Simulation summary

Q: What does DFT-HSE06 give for GaInNa2Se4 in I-42m, no. 121?
A: The volume is 29 Å³/atom.

Task: estimate the PET-OMat-S (machine-learned potential) result for Al2GaZn2 in P2/m, no. 10.
Answer: volume 17 Å³/atom

Q: What does MS2 give for BiF6Sb in Amm2, no. 38?
A: The volume is 14 Å³/atom.

In the lab, Na2O4U (Pccn) shows a volume of 14.49 Å³/atom (diffraction).
Q: What does DFT-PBEsol give for Na2O4U in I4/mmm, no. 139?
A: The volume is 16 Å³/atom.

Experimentally, unstrained Ca3Cu2P4Zn2 (P-3m1) has a volume of 18.71 Å³/atom (diffraction).
Q: What does DFT-PBEsol give for Ca3Cu2P4Zn2 in P-3m1, no. 164 (-3% uniaxial strain along [0001])?
A: The volume is 18 Å³/atom.

Task: estimate the r²SCAN+SOC result for CdMgZr in P4/nmm, no. 129.
Answer: volume 22 Å³/atom

When GeO4Zr (I41/a) is measured, the volume is 10.41 Å³/atom (diffraction).
Task: estimate the optB88-vdW result for scheelite-type GeO4Zr.
Answer: volume 11 Å³/atom

Q: What does optB88-vdW give for Ca2Cd3Se4Te in Cm, no. 8 (+2.25% uniaxial strain along [100])?
A: The volume is 26 Å³/atom.